Calculated properties

| formula | space group | system | method | remark | average volume per atom [Å³/atom] | observed |
|---|---|---|---|---|---|---|
| CsCl-type LiPd | Pm-3m | - | GGA-PBE | - | 13 | volume 13.31 Å³/atom (diffraction) |
| antiperovskite Co3SnC | Pm-3m | ε_biax = -2.4% in the (001) plane | GGA-PBE | - | 11 | - |
| rock-salt GaAs | Fm-3m | - | PET-OMat-S (machine-learned potential) | - | 20 | GaAs (F-43m): volume 22.59 Å³/atom (diffraction) |
| NaZn2BO3F2 | R32 | 5 GPa | r2SCAN meta-GGA | - | 11 | - |
| rock-salt ScN | Fm-3m | +3% biaxial strain in the (001) plane | PET-OMat-S (machine-learned potential) | - | 12 | unstrained ScN (Fm-3m): volume 10.94 Å³/atom (diffraction) |
| beta-PbO2 | - | - | SCAN | - | 14 | volume 13.88 Å³/atom (diffraction) |
| ordered Ge0.5Si0.5O2 | Cmmm | - | WC | - | 9 | - |
| HfSSe | P-3m1 | P-3m1 configuration, 25% heteroatomic pairs | optB88-vdW | - | 24 | - |
| MgCd4O5 | Cm | at 5 GPa | GGA-PBEsol | - | 15 | - |
| NaHF2 | R-3m | - | MACE-MPA-0 (machine-learned potential) | - | 13 | volume 11.98 Å³/atom (diffraction) |
| PTaO4 | Cmmm | - | GGA-PBEsol | doubtful: it relaxed to a cell whose proportions differ from the given one's by over 8% | 10 | - |
| YTaO4 | P-4m2 | - | PET-OMAD-S (machine-learned potential) | - | 11 | YTaO4 (P2/c): volume 12.25 Å³/atom (diffraction) |
| 3C-SiC | F-43m | +3% uniaxial strain along [110] | PW91 | - | 11 | unstrained SiC (F-43m): volume 10.35 Å³/atom (diffraction) |
| MgAl | Pm-3m | - | SCAN | - | 19 | - |
| ordered CdSnSe1.5S0.5 | I4/mmm | 1 GPa | PET-OMAD-S (machine-learned potential) | - | 23 | - |
| TaGe2Sb | R3m | ε_biax = +2% in the (0001) plane | r2SCAN+rVV10 | - | 21 | - |
| LaTiAl2O6 | P-3m1 | - | GGA-PBE | - | 12 | - |
| W3Pt | Pm-3m | - | LAK | - | 16 | - |
| HfMo3N4 | P2/m | -1% biaxial strain in the (001) plane | MACE-MPA-0 (machine-learned potential) | - | 10 | - |
| Cu3In2AlO6 | C2/m | +3% uniaxial strain parallel to [001] | PET-MAD-S 1.6 (machine-learned potential) | - | 12 | - |
| Ti3Pd3GeSi2 | P-62m | 12 GPa | GGA-PBEsol | - | 14 | - |
| TaGe | P6_3/mmc | - | PET-OMat-S (machine-learned potential) | - | 22 | - |
| HfSnGeSi3N8 | Pm | 3 GPa | PET-MAD-S 1.6 (machine-learned potential) | - | 12 | - |
| Ti3Ta3Al2C4 | P3m1 | - | GGA-PBEsol | - | 13 | - |
| In4PAs2Sb | Pmm2 | - | GFN1-xTB (tight binding) | - | 29 | - |
| Pb3Zn3S5Te | P3m1 | - | r2SCAN meta-GGA | - | 28 | - |
| PbSiGe2 | P3m1 | ε_biax = -0.75% in the (0001) plane | GGA-PBE | - | 27 | - |
| AgNbWO6 | R3 | - | SevenNet-0 (machine-learned potential) | - | 14 | - |
| ZnAlC | F-43m | - | r2SCAN+SOC | - | 12 | - |
| Ca2BiTaO6 | P4/mmm | 12 GPa | GGA-PBEsol | - | 14 | - |
| ordered GeS0.5Se1.5 | C2 | - | r2SCAN meta-GGA | - | 27 | - |
| In2Ga3AlAs6 | P1 | -2.4% biaxial strain in the (001) plane | r2SCAN meta-GGA | - | 24 | - |